DFT results

monoclinic C₃H₉IPb in P2₁/m; HSE12; computed minimum direct band gap 4.314 eV
α-carbon tetrafluoride in C2/c, under an applied pressure of 1.5 GPa; DSH; computed minimum direct band gap 17.66 eV
monoclinic Zn₂BaRb₂S₄ in C2/m; DFT (LDA); computed minimum direct band gap 1.813 eV
triclinic PtSe₅SF₂ in P1; HSE03; computed minimum direct band gap 1.748 eV
triclinic C₄H₆O₂Se₂ in P1̄, cell parameters taken from C₄H₆O₂S₂; HSE06+D3; computed minimum direct band gap 2.862 eV
CdSnZn2O4 in P2/m; hybrid DFT (HSE06); computed minimum direct band gap 1.858 eV; 50th-percentile optical transition energy 5.337 eV
Pb3SnTe4 in C2/m, +1% biaxial strain in the (001) plane; hybrid DFT (HSE06); computed minimum direct band gap 0.935 eV
trigonal Cd₆S₅Se in P31m; hybrid DFT (HSE06); computed minimum direct band gap 2.070 eV
trigonal ZnCdTe₂ in P3m1; HSE06@PBE; computed minimum direct band gap 1.448 eV
orthorhombic LuLaS₃ in Pnma; DFT (r2SCAN); computed minimum direct band gap 2.660 eV
orthorhombic TaLaN₂O in Fmmm, uniaxial strain ∥ [100]: +3%, transverse dimensions constant; HSE03; computed minimum direct band gap 1.385 eV [measured: unstrained TaLaN2O (alloy, Imma): band gap = 2.0 eV (optical measurement)]
Zn2SnSiO6 in R3, on the lattice of Zn2SnGeO6; DFT (r2SCAN); computed minimum direct band gap 2.277 eV
monoclinic zinc tantalate in C2; mBEEF; computed minimum direct band gap 4.427 eV [measured: ZnTa2O6 (Pbcn): band gap = 4.36 eV]
trigonal W₂GaNaO₈ in P3̄m1; DD-r2SCANH; computed minimum direct band gap 7.895 eV; 50th-percentile optical transition energy 11.81 eV
monoclinic C₄H₃N₃ in Pc, uniaxial [001] strain of +4.5%; r2SCAN+D3(BJ)-ATM; computed minimum direct band gap 4.699 eV
zircon-type hafnium silicate, (001) biaxial strain, ε = +0.5%; hybrid DFT (HSE06); computed minimum direct band gap 7.586 eV; E_strain 0.582 meV/atom; direction-averaged in-plane stress σip (positive for tension) 2.079 GPa